In the lab, unstrained ZrC (Fm-3m) shows a volume of 12.98 Å³/atom (298 K, diffraction). When rock-salt ZrC (under biaxial strain of +0.75% in the (001) plane) is calculated with GGA-PBEsol, the volume is 12.9 Å³ per atom.

We ran TPSS on W3Ni (space group Pm-3m, #221) and found that its volume is 14.7 Å³ per atom.

We ran GGA-PBEsol on Nb2CSn MAX phase and found that its volume is 15.5 Å³ per atom.

Experiment gives KI (Fm-3m) a volume of 43.78 Å³/atom (diffraction). We ran GGA-PBE on rock-salt KI and found that its volume is 45.9 Å³ per atom.

In experiments on unstrained CdTe (F-43m), the volume is 34.01 Å³/atom (diffraction). When sphalerite-type CdTe (uniaxial strain ε = +1.6% along [110]) is calculated with r²SCAN+D3(BJ), the volume is 34.8 Å³ per atom.

Experimentally, unstrained BN (F-43m) has a volume of 5.91 Å³/atom (diffraction). When cubic BN (uniaxial strain ε = -1% along [110]) is calculated with GGA-PBEsol, the volume is 5.8 Å³ per atom.

We ran PET-OMAD-S (machine-learned potential) on In2GaAs3 (space group I-4m2) and found that its volume is 26.3 Å³ per atom.

Experiment gives Ru (P63/mmc) at ambient pressure a volume of 13.57 Å³/atom (diffraction). When hcp Ru (space group P6_3/mmc, #194) (at a pressure of 6 GPa) is calculated with LDA, the volume is 12.8 Å³ per atom.

As measured, Ag (Fm-3m) has a volume of 17.06 Å³/atom (diffraction). When fcc Ag is calculated with GGA-PBE, the volume is 17.7 Å³ per atom.

Measurements on Al2Cu (I4/mcm) find a volume of 14.96 Å³/atom (diffraction). We ran PW91 on θ-Al2Cu (space group I4/mcm) and found that its volume is 15.1 Å³ per atom.

As measured, MgTe2 (Pa-3) has a volume of 28.89 Å³/atom (diffraction). We ran PET-OMAD-S (machine-learned potential) on pyrite-type MgTe2 (space group Pa-3, #205) and found that its volume is 28.6 Å³ per atom.

We ran PBEsol+D3(BJ) on Al2PSb (space group P-4m2) (+2.4% uniaxial strain along [110]) and found that its volume is 24.0 Å³ per atom.

When PdB (space group Pnma, #62) is calculated with PET-OMAD-S (machine-learned potential), the volume is 10.2 Å³ per atom.

In experiments on CuZn (Pm-3m), the volume is 12.77 Å³/atom (diffraction). We ran GGA-PBEsol on B2 CuZn and found that its volume is 12.3 Å³ per atom.

As measured, MgB2 (P6/mmm) has a volume of 9.68 Å³/atom (diffraction). We ran PET-OMat-S (machine-learned potential) on hexagonal MgB2 and found that its volume is 9.6 Å³ per atom.

We ran PET-OMAD-S (machine-learned potential) on IrPd (space group P4/mmm) and found that its volume is 14.2 Å³ per atom.

As measured, Li2O (Fm-3m) at ambient pressure has a volume of 8.22 Å³/atom (diffraction). We ran rigid-ion Morse (force field) on alpha-Li2O (at a pressure of 5 GPa) and found that its volume is 7.9 Å³ per atom.

When antifluorite Rb2Te (space group Fm-3m) (-3% uniaxial strain along [001]) is calculated with r²SCAN, the volume is 51.6 Å³ per atom.

When ZrTiHf2N4 (space group I-4m2, #119) is calculated with r²SCAN, the volume is 11.3 Å³ per atom.

As measured, YRh (Pm-3m) has a volume of 19.77 Å³/atom (diffraction). When B2 YRh (space group Pm-3m, #221) is calculated with LDA, the volume is 18.9 Å³ per atom.

In the lab, Rh (Fm-3m) shows a volume of 13.75 Å³/atom (diffraction). We ran LDA on Rh (space group Fm-3m, #225) and found that its volume is 13.2 Å³ per atom.

As measured, K2Se (Fm-3m) has a volume of 37.69 Å³/atom (diffraction). We ran PET-OMAD-S (machine-learned potential) on antifluorite K2Se (space group Fm-3m) and found that its volume is 36.8 Å³ per atom.

When ScInN2 (space group R3m, #160) (under biaxial strain of +1.6% in the (0001) plane) is calculated with GGA-PBE, the volume is 15.6 Å³ per atom.

Experimentally, ZnO (P63mc) has a volume of 11.90 Å³/atom (293 K, diffraction). When wurtzite ZnO (space group P6_3mc, #186) is calculated with GGA-PBE, the volume is 12.4 Å³ per atom.